First-principles data

formula & space group & case & functional & remark & result & observed \\
\hline
cubic ZrCoF$_{6}$ & Fm$\bar{3}$m & same cell size and shape as CrZrF$_{6}$ & DFT (r2SCAN) & - & density of states within about 0.2 eV of the Fermi level 0.925 states/eV per atom; spin polarisation near the Fermi level -100 %; largest spin moment on one atom 2.786 μB & - \\
WMoS4 & - & sheet, +2% uniaxial strain in its plane, at right angles to a shortest lattice vector & vdW-DF-cx & - & electron affinity 4.39 eV & - \\
tetragonal NiPt$_{2}$Re & P4/mmm & - & DFT (PBEsol) & - & volume 13.8 Å³ per atom & - \\
Mn3Pt & P63/mmc & - & WC & - & density of states at the Fermi level 0.469 states/eV per atom & - \\
orthorhombic Ag$_{2}$K$_{3}$Rb$_{3}$O$_{2}$ & Pmmm & - & PBE0 & - & theoretical smallest direct gap 1.745 eV & - \\
tetragonal Sr$_{2}$LiRbCl$_{6}$ & P4/mmm & pressurized to 3 GPa & PW91 & doubtful & hole mass (harmonic mean over directions) 2.916 m_e & - \\
hexagonal AlBNSb & P$\bar{6}$m2 & - & PET-MAD-S 1.6+D3(BJ) (machine-learned potential) & - & volume 17.0 Å³ per atom & - \\
MnFePd2 & Pmmm & - & DFT (PBE) & not the ground state & net magnetic moment 1.91 μB per atom & - \\
orthorhombic In$_{3}$PSb$_{2}$ & Imm2 & uniaxially strained by -0.75% along [100] & revPBE & - & volume 33.2 Å³ per atom & - \\
trigonal In$_{4}$Te$_{2}$SeS & P3m1 & ordering with P3m1 symmetry, 12% of pairs unlike & PET-OMAD-S+D3(BJ) (machine-learned potential) & - & bulk modulus 33 GPa & - \\
trigonal MoNbSSe$_{3}$ & P3m1 & - & DFT (LDA) & - & density of states within about 0.2 eV of the Fermi level 0.469 states/eV per atom & - \\
tetragonal TaO$_{2}$Cl & P4/mmm & - & DFT (PBE) & doubtful & hole mass (harmonic mean over directions) 1.866 m_e & - \\
WC-type MoP & - & -0.8% (0001) biaxial strain & DFT (LDA) & - & volume 13.8 Å³ per atom & unstrained MoP (P-6m2): volume 14.35 Å³/atom (diffraction) \\
monoclinic VW$_{2}$ZrSi$_{4}$ & Pm & - & DFT (PBEsol) & - & density of states within about 0.2 eV of the Fermi level 0.700 states/eV per atom; spin polarisation near the Fermi level -8.75 %; largest spin moment on one atom 0.406 μB & - \\
tetragonal Bi$_{2}$LaLi & P4/nmm & uniaxially strained by +0.75% along [110] & rSCAN & doubtful & density of states within about 0.2 eV of the Fermi level 0.239 states/eV per atom & - \\
rhombohedral AlScN$_{2}$ & R3m & - & RPBE & - & volume 12.8 Å³ per atom & - \\
Sn$_{2}$GeSe$_{6}$ & - & atomically thin sheet, biaxial in-plane strain ε = +6% & DFT (PBE) & - & mean electron effective mass 0.34 electron masses & - \\
monoclinic VAlZn$_{4}$O$_{8}$ & P2/m & - & DFT (PBE) & - & formation energy -1.79 eV per atom & - \\
rhombohedral GaAgNi$_{8}$Zr$_{2}$ & R3m & - & TPSS & - & density of states within about 0.4 eV of the Fermi level 0.761 states/eV per atom & - \\
hexagonal PdAgAu$_{2}$ & P$\bar{6}$m2 & - & SevenNet-l3i5 (machine-learned potential) & - & shear modulus (Hill average) 28.99 GPa; Young's modulus (Hill average) 81.54 GPa; elastic constant C11 179.7 GPa; elastic constant C12 125.9 GPa; elastic constant C13 120.5 GPa; elastic constant C33 216.2 GPa & - \\
orthorhombic Al$_{2}$In$_{2}$AsSb$_{3}$ & Pmm2 & +1.6% (100) biaxial strain & DFT (r2SCAN) & - & volume 31.1 Å³ per atom & - \\
tetragonal Si$_{5}$C$_{2}$Ge$_{3}$ & I$\bar{4}$m2 & +3% (001) biaxial strain & DFT (PBEsol) & - & density of states within about 0.2 eV of the Fermi level 0.098 states/eV per atom & - \\
rhombohedral Sn$_{3}$ZrS$_{8}$ & R$\bar{3}$m & - & PW91 & - & mean electron effective mass 0.47 electron masses & - \\
As2Se3 & - & sheet & DFT (PBE) & - & ionization potential 5.16 eV & - \\